Calculated properties

When a (010) film of Cu5Sb (about 8 Å thick) is calculated with HISS, the theoretical E_gap is 0.0 eV.
We ran DFT-HSE06 on an Ag3PtMg2O6(010) slab (C2/m) (13.8 Å thick layer) and found that its theoretical E_gap is 0.0 eV.
When a (10-10)-oriented film of CoFe3Ta2 (ca. 12 Å thick, in the ordered crystal's own setting, outermost Fe sites occupied by Ru) is calculated with HSE03, the theoretical E_gap is 0.0 eV.
We ran DFT-HSE06 on Al4BN2As3 (Cm) and found that its theoretical E_gap is 0.0 eV.
When the (110) surface of CsCl-type CaPd (Pm-3m) (7.4 Å film) is calculated with r²SCAN+D3(BJ)-ATM, the theoretical E_gap is 0.0 eV.
We ran HSE12s on a TlKCl4(001) slab (I4_1/a) (11.3 Å thick layer) and found that its theoretical E_gap is 4.2 eV.
In experiments on Ni2Si (Pnma), the band gap is 0 eV (metallic, no gap). When dinickel silicide (P4/nmm) is calculated with HSE03, the theoretical E_gap is 0.0 eV.
When the (100) surface of Sr6MgAg (I4/mmm) (14.3 Å film) is calculated with DFT-PBEsol, the theoretical E_gap is 0.0 eV.
When a HfY5N6(010) slab (C2/m) (5.1 Å thick layer) is calculated with r²SCAN+D3(BJ)-ATM, the theoretical E_gap is 0.0 eV.
We ran TASK on magnesium monosulfide (P4_2/mnm) and found that its theoretical E_gap is 6.0 eV.
We ran DFT-HSE06 on the (100) surface of Zr2ZnN (Cmcm) (6.5 Å film) and found that its theoretical E_gap is 0.0 eV.
When a SnCo2Zr2(100) slab (Cmmm) (7.8 Å thick layer) is calculated with DFT-HSE06, the theoretical E_gap is 0.0 eV.
We ran HSEsol on an AgPt2B(100) slab (P2_1/m) (11.2 Å thick layer) and found that its theoretical E_gap is 0.0 eV.
When an Al6AsSb5(100) slab (C2) (12.9 Å thick layer) is calculated with DFT-r2SCAN, the theoretical E_gap is 1.0 eV.
In experiments on bulk InSbSe3 (α, orthorhombic), the band gap is 1.1 eV. We ran GW (G0W0@PBEsol) on a two-dimensional crystal of InSbSe3 (Cmc2_1) (1-layer-thick film) and found that its theoretical E_gap is 1.0 eV.
When a Pb5S2SeTe2(010) slab (Imm2) (9.3 Å thick layer) is calculated with DFT-HSE06, the theoretical E_gap is 1.3 eV.
When D03 WTa3 is calculated with HSE12, the theoretical E_gap is 0.0 eV.
We ran MVS on a (110) film of B4CO4 (about 12 Å thick (on the ordered crystal's own axes)) and found that its theoretical E_gap is 5.0 eV.
Measurements on bulk LiO (P63/mmc) find an optical gap of 3.0 eV (powder, 295 K, UV/Vis diffuse reflectance). We ran HSE12 on a dilithium peroxide(11-20) slab (P-6m2) (9.3 Å thick layer) and found that its theoretical E_gap is 4.3 eV.
When a Zn5Ir2La5(100) slab (C2/m) (11.5 Å thick layer) is calculated with DFT-HSE06, the theoretical E_gap is 0.0 eV.
When a Ni2CoRu(10-10) slab (R-3m) (5.9 Å thick layer) is calculated with DFT-PBEsol, the theoretical E_gap is 0.0 eV.
When a ZnAuPdSc(110) slab (F-43m) (6.8 Å thick layer) is calculated with HISS+SOC, the theoretical E_gap is 0.0 eV.
When Ni4Ir4ZrHf3 (Cm) is calculated with DFT-HSE06, the theoretical E_gap is 0.0 eV.
When a VTi2O4(100) slab (Fdd2) (7.1 Å thick layer) is calculated with DFT-r2SCAN (remark: doubtful: so small a gap may close between the k-points), the theoretical E_gap is 0.0 eV.